Computed values

Formula & Space group & Method & Remark & Result & experimental value \\
\hline
Bi2CoFeO6 & R3 & HSE & - & calculated lowest direct bandgap 3.06 eV & - \\
cubic K2LiAlF6 & - & DD-RSH-CAM & - & calculated energy gap 14.7 eV & - \\
trirutile zinc antimonate & - & an optimally tuned hybrid (PBE-based, with a spin-orbit correction) & - & calculated E_g^dir − E_g (optimally tuned hybrid) 0.00 eV & - \\
K2Er2B2TeO10 & P2_1/c & r²SCAN & 4f moments left out & magnetic moment 0.0 μ_B/atom & - \\
LaBiO4 & C2/c & r²SCAN & - & volumetric mass density 7.67 g cm⁻³; formation energy with respect to competing phases 18 meV per atom; E_coh 5.09 eV/atom & - \\
TlSe-type thallium indium ditelluride & - & r2SCAN+rVV10 & - & compression modulus 27 GPa & bulk modulus = 19.4 GPa (tetragonal TlSe-type (B37), powder, high-pressure synchrotron XRD) \\
Sb2SiO5 & Cmc2_1 & HSE & - & magnetic moment 0.0 μ_B/atom & - \\
Tl4SnS4 & P2_1/c & HSE & - & calculated energy gap 2.5 eV & band gap = 1.31 eV \\